Simulation summary

Compound, Symmetry, Case, Method, Remark, Result, experimental value
Co2ZrSi2, I4/mmm, uniaxially strained by +1.5% along [001], PET-OMAD-S (machine-learned potential), -, volume 13 Å³/atom, -
phosphorus, Cmce, -, optB86b-vdW, without LO-TO splitting, top optical phonon 456 cm-1, "highest zone-centre phonon 467 cm⁻¹ (orthorhombic A17 black phosphorus, Raman)"
boron nitride, P-6m2, "biaxially strained by +3% in the (0001) plane, cell otherwise fixed", rev-vdW-DF2, -, computed band gap 4.1 eV, unstrained BN (P-6m2): optical gap 6.04 eV (deep-UV cryogenic micro-photoluminescence of the exciton)
gold monobromide, -, "free-standing 2D crystal, in-plane strain: +1%, biaxial", PBE0@PBE, -, computed smallest direct gap 3.869 eV, -
SbOCl3, P4_2/mnm, under 1.5 GPa, rev-vdW-DF2, -, computed smallest direct gap 1.467 eV, -
6H-silicon carbide, -, +1.5% (0001) biaxial strain, GGA-PBE, -, "hole mass (harmonic mean over directions) 0.519 m_e; energy relative to the unstrained cell 8.162 meV/atom; mean in-plane stress, positive in tension 8.144 GPa", "unstrained SiC (6H, P63mc): hole mass 1 m_e (single overall value)"
sodalite-type magnesia, -, "biaxially strained by -3% in the (001) plane, cell otherwise fixed", LDA (VWN), -, computed band gap 2.7 eV, unstrained MgO (Fm-3m): band gap 7.8 eV (direct)
Y6ScInN8, C2/m, uniaxially strained by +2.4% along [001], PET-MAD-S 1.6 (machine-learned potential), -, "energy relative to the unstrained cell 6.509 meV/atom; uniaxial stress, positive in tension 6.056 GPa", -
Ti2CrPt, Fm-3m, -, LDA (VWN), doubtful, density of states within about 0.2 eV of the Fermi level 0.338 states/eV per atom, -
HfSnO4, Cmmm, -2.4% uniaxial strain along [100], GGA-PBEsol, -, lattice constant a 6.611 Å; lattice constant b 6.811 Å; lattice constant c 3.228 Å; density 8.254 g/cm³; mean distance to the nearest neighbour 2.048 Å; shortest distance from O to its first shell of neighbours 2.027 Å, -
InScO3, R3, -, GGA-PBE, -, bulk modulus 126 GPa, -
InGa2Sb3, Cm, -, GGA-PBEsol, -, volume 31 Å³/atom, -